{"compound": "LiYPdSn", "space_group": "F-43m", "method": "PBEsol", "remark": "doubtful", "static dielectric constant": 26.5}
{"compound": "Nb2Se5", "space_group": "C2/c", "method": "PBEsol", "bulk modulus [GPa]": 47}
{"compound": "theta-aluminum oxide", "system": "at 4.5 GPa", "method": "rigid-ion Morse (force field)", "volume [Å³ per atom]": 8.7, "lab value": "Al2O3 (C2/m) at ambient pressure: volume 9.37 Å³/atom (diffraction)"}
{"compound": "K2Pt3Se4", "space_group": "Fmmm", "method": "HSE06", "volume [Å³ per atom]": 27.0}
{"compound": "Sr2AuP", "space_group": "R3m", "method": "HSE06", "calculated smallest direct gap [eV]": 0.984}
{"compound": "Cu2ZnHfS4", "space_group": "I-42m", "method": "PBEsol", "remark": "doubtful", "mean electronic relative permittivity": 8.629, "long-wavelength refractive index (mean over directions)": 2.937}
{"compound": "PdNiAuSn", "space_group": "I-4m2", "method": "SevenNet-0 (machine-learned potential)", "bulk modulus [GPa]": 135}
{"compound": "rhodium monoboride", "space_group": "P-6m2", "method": "r2SCAN", "remark": "doubtful", "Drude plasma energy (along c) [eV]": 2.644}